formula; symmetry; case; functional; remark; result; lab value
tetragonal ZnPd2Ta3; P4mm, no. 99; -; MGGAC; -; electronic DOS in a window of about ±0.2 eV centered on the Fermi energy 0.691 states/eV per atom; -
tetragonal CdLiRbS2; I-4m2, no. 119; -; r2SCAN; -; "lattice parameter a 4.196 Å; lattice parameter c 13.85 Å; mass density 3.662 g/cm^3; mean nearest-neighbour (NN) spacing 2.753 Å; average distance from S to its 4 nearest neighbors 2.543 Å"; -
tetragonal SnCuY2; P4/mmm, no. 123; -; PBEsol; -; formation enthalpy -0.45 eV per atom; -
Sn2PbSiO8; Cmmm; -; HSE06; -; calculated E_g 1.91 eV; -
cubic titanium trialuminide; -; +0.5% [110] uniaxial strain; r2SCAN; without LO-TO splitting; top zone-centre optical mode 359 cm^-1; -
beta-PbO2; P42/mnm; +1.5% uniaxial strain along [100]; LDA; "doubtful: the cells may differ in a second way, such as a distortion that only some of them made, so their differences needn't come from the stated change; without LO-TO splitting"; top zone-centre optical mode 659 cm^-1; unstrained PbO2 (P42/mnm): highest zone-centre phonon 653 cm⁻¹ (Raman)
triclinic PbSnCd2Ge2P2As2; P1, no. 1; (100) biaxial strain, ε = -0.8%; MACE-MPA-0 (machine-learned potential); -; lowest optical phonon frequency at Γ (imaginary shown as negative) 28.65 cm^-1; -
tetragonal SiGe9; I-4m2, no. 119; -; GFN1-xTB (tight binding); -; lowest optical phonon frequency at Γ (imaginary shown as negative) 50.70 cm^-1; -
Hf3PbO8; Immm; -2% biaxial strain in the (001) plane; TASK; -; calculated E_g 2.78 eV; -
tetragonal cadmium diarsenide (CdAs2); I4_122, no. 98; -2.25% axial strain along [110] at fixed cross-section; PBEsol; -; lowest optical phonon frequency at Γ (imaginary shown as negative) 45.85 cm^-1; -
hcp Ru; P63/mmc; +1.5% uniaxial strain along [0001]; r2SCAN; -; "lattice parameter a 2.693 Å; lattice parameter c 4.333 Å; mass density 12.34 g/cm^3; mean nearest-neighbour (NN) spacing 2.666 Å; smallest first-neighbour distance of ruthenium 2.666 Å; longest Ru bond length in the first coordination shell 2.693 Å"; "unstrained Ru (hcp, P63/mmc): density 12.4 g/cm³ (298 K); unstrained Ru (hexagonal, P63/mmc): a = 2.71, c = 4.28 Å"
monoclinic TaTl2RbO4; Cm, no. 8; -; N12; -; V/N 22.7 A^3/atom; -